## NaSbO3 in Fd-3m, neutral Sb vacancy, 40-atom cell
HSE06@PBE results
remark: doubtful
computed widest gap near the Fermi level: 1.335 eV
measured: undoped NaSbO3 (ilmenite, R-3): band gap 3.6 eV

## Hf2Zr2CN3 in R-3m, B substituting for N (next to 3 Hf and 3 Zr), 1 in 12
WC results
density of states within about 0.4 eV of the Fermi level: 0.280 states/eV per atom

## Bi2Sb2As2Se2Te7, P_Se (6-fold site) in a sheet, 1 in 4
PBE results
remark: doubtful
work function: 5.2 eV

## ZrScAg3Hg3 in Pm
r2SCAN results
computed band gap: 0.0 eV

## Ag2In5 in C2/m, (001) surface, 7.1 Å film
r2SCAN results
remark: doubtful: it includes the strain energy of another functional's geometry
surface energy: 0.4 J/m2

## P-Cu2WS4, 2D form, 2 layers
PBE+D3(BJ) results
mean distance to the nearest neighbour: 2.260 Å
height between the outermost atoms: 7.708 Å
mean spacing of the layers: 5.096 Å

## LaLuY2O6 in Cm
PBE results
remark: doubtful: it includes the strain energy of another functional's geometry
energy of mixing from LaYO3 and LuYO3 in the C2/m structure: 8.107 meV/atom

## Ni2Si in Fm-3m, (110) surface, 13.2 Å film
PBEsol results
work function: 4.9 eV
measured: Ni2Si (Pnma): work function 4.94 eV

## MgO (110) in F-43m, 9.6 Å film
HSE06@PBE results
computed smallest direct gap: 4.808 eV
measured: bulk MgO (Fm-3m): band gap 7.6 eV

## Ge3ZnO4 in Cmmm
RPBE results
density of states within about 0.4 eV of the Fermi level: 0.064 states/eV per atom

## delta-Al3Ni2
LDA results
density of states within about 0.4 eV of the Fermi level: 0.291 states/eV per atom

## D019 ZrNi3 in P63/mmc, neutral V_Zr, 24-atom cell, Ni-rich
LDA results
remark: doubtful: it includes the strain energy of another functional's geometry
formation energy: 3.9 eV

## In3Ga2P3As2 in R3m
MACE-MPA-0 (machine-learned potential) results
remark: without LO-TO splitting
highest zone-center phonon: 335 cm-1

## HfWO4 in Pmn21
PBE results
lattice constant a: 3.035 Å
lattice constant b: 9.820 Å
lattice constant c: 4.911 Å
density: 9.675 g/cm³
mean distance to the nearest neighbour: 2.021 Å
shortest distance between two atoms: 1.961 Å

## chalcopyrite MgSnP2 (110), 8.4 Å film
HSE06@PBE results
computed band gap: 1.8 eV

## Cu6GaSn in P-6m2, neutral H_i, 24-atom cell
PBEsol results
density of states within about 0.4 eV of the Fermi level: 0.284 states/eV per atom

## PdPTe (010) in Cm, 9.1 Å film
MACE-MPA-0 (machine-learned potential) results
remark: doubtful
surface energy: 0.4 J/m2

## In6As5P in Cm
MS2 results
remark: doubtful: it includes the strain energy of another functional's geometry
formation energy: -0.2 eV/atom

## RbKRe4As4 (010) in C2/m, 5.9 Å film
LDA results
surface energy: 1.6 J/m2

## Mg2ZnO3 in P21/m, neutral V_O (next to 3 Mg and 3 Zn), 24-atom cell, from the pure elements
revTPSS results
remark: doubtful: it includes the strain energy of another functional's geometry
formation energy: 5.0 eV

## Sc3In2AlN6 in C2/m
PBE results
elastic Debye temperature: 642.9 K

## CoCu2 in I4/mmm
PET-OMat-S (machine-learned potential) results
remark: without LO-TO splitting
highest zone-center phonon: 241 cm-1

## hexagonal GaTe in P63/mmc
MS2 results
computed band gap: 0.2 eV
measured: GaTe (P63/mmc): smallest direct gap 1.45 eV (film, optical transmission)

## Ga2SeS in R3m, sheet, 3 layers
PBE+D3(BJ) results
electron effective mass: 0.18 m_e